At the PBE0@PBE level, Sr2ZnS3 (space group Pnma) shows a calculated band-gap energy of 4.19 eV.
According to HSE06, β-gallium mononitride has a calculated band-gap energy of 2.79 eV. As measured, it has a band gap of 3.3 eV (zincblende, 0 K, direct).
At the HSE06@PBE level, the (100) surface plane of theta-aluminum(III) oxide (space group No. 12) (5.8 Å slab) shows a calculated band-gap energy of 5.98 eV. In the lab, bulk Al2O3 (θ, C2/m) shows a band gap of 7.4 eV.
At the HSE06 level, a 2D form of YLaGeI2 (space group No. 160) (1L nanosheet) shows a calculated band-gap energy of 0.67 eV.
At the PBE level, LiAgCl2 (space group P4/mmm) shows a calculated band-gap energy of 1.35 eV.
At the PW91 level, the (110) surface of YInN2 (space group P4/mmm) (9.5 Å film) shows a calculated band-gap energy of 0.00 eV.
According to r2SCAN, ZnMgO2 (space group No. 123) has a calculated band-gap energy of 2.31 eV. Experiment gives Mg0.5Zn0.5O (alloy) a band gap of 4.5 eV (film).
According to r2SCAN, PbCd2O4 (space group No. 227) has a calculated band-gap energy of 0.00 eV. In the lab, PbCd2O4 (amorphous) shows an optical gap of 1.8 eV.
According to PBE, SnGeSSe (space group No. 6) has a calculated band-gap energy of 0.82 eV.
According to HSE06@PBE, a 2D form of WS2 (tungsten(IV) sulfide) (space group No. 194) (3-layer-thick film) has a calculated band-gap energy of 1.63 eV. In experiments on WS2 (P63/mmc), the optical gap is 2.01 eV (nanostructure, 1 layer, photoluminescence).
According to r2SCAN, the (11-20) surface plane of BiBe2I (space group No. 156) (6.2 Å slab) (remark: doubtful: the cells may differ in a second way, such as a distortion that only some of them made, so their differences needn't come from the stated change) has a calculated band-gap energy of 0.31 eV.
According to SCAN, the (11-20) surface plane of alpha-germanium(II) telluride (8.3 Å slab) has a calculated band-gap energy of 0.57 eV. In the lab, bulk GeTe (R3m) shows an optical gap of 0.8 eV (crystalline, approximate absorption edge, probably Burstein-shifted above the true gap).